Calculated properties

rutile VO2 [P42/mnm], no spin by PBE => density of states N(E) averaged over approximately E_F ± 0.4 eV 0.801 states/eV per atom, energy difference E − E_FM (reference initialized as FM) 82.37 meV per V atom
ScAlO₃ perovskite, ε_biax = -1.5% in the (010) plane by PBEsol => longest O bond length in the first coordination shell 2.284 angstrom, out-of-plane strain normal to (010) 1.486 %
Ga₂Al₃As₄Sb [#160] by PBEsol+D3 (remark: doubtful: the gap is so narrow that the bands may be inverted) => directional harmonic mean hole mass ⟨1/m_h*⟩⁻¹ 0.202 mₑ
ScNiAs [#216] by WC => directional harmonic mean hole mass ⟨1/m_h*⟩⁻¹ 0.298 mₑ
HfW₂MoN₄ [#164], ε_biax = +3% in the (101̄0) plane by MACE-MPA-0 (machine-learned potential) => E(ε) − E(0) 36.05 meV/atom, mean in-plane normal stress in the tension-positive convention 17.74 GPa
Mg₂VO₄ [#227], ferromagnetic configuration by LDA (remark: doubtful: the average over energy may be far from the value at the Fermi level itself, and can even change the other way) => density of states N(E) averaged over approximately E_F ± 0.4 eV 0.364 states/eV per atom
Sn2CSiO8 [C2], +3% biaxial strain in the (100) plane, other dimensions held by HSE06@PBE => calculated band-gap energy 4.20 eV
MgZnO₂ [#26] by HSE06@PBE => calculated minimum direct energy gap 3.870 eV [measured: MgZnO2 (alloy, P63mc): band gap 4.5 eV (film)]
LaMnZn₂ [#123], uniaxial [100] strain of -3% by PBE => density of states N(E) averaged over approximately E_F ± 0.2 eV 0.775 states/eV per atom, spin polarisation in the vicinity of the Fermi level -9.30 %, largest atomic spin magnetic moment 3.327 Bohr magnetons
Mg₂Sn₂S₃Se [#6] by rev-vdW-DF2 (remark: doubtful: it includes the strain energy of another functional's geometry) => enthalpy of formation -0.92 eV/atom
LaTaO₄ [#65] by r²SCAN => directional harmonic mean hole mass ⟨1/m_h*⟩⁻¹ 1.308 mₑ
Sc₂InGaO₆ [#146] by PBEsol => VRH shear modulus G 76.44 GPa, isotropic Young's modulus in the Voigt–Reuss–Hill (VRH) scheme 201.5 GPa, elastic modulus C11 315.5 GPa, elastic modulus C12 156.8 GPa, elastic modulus C13 121.0 GPa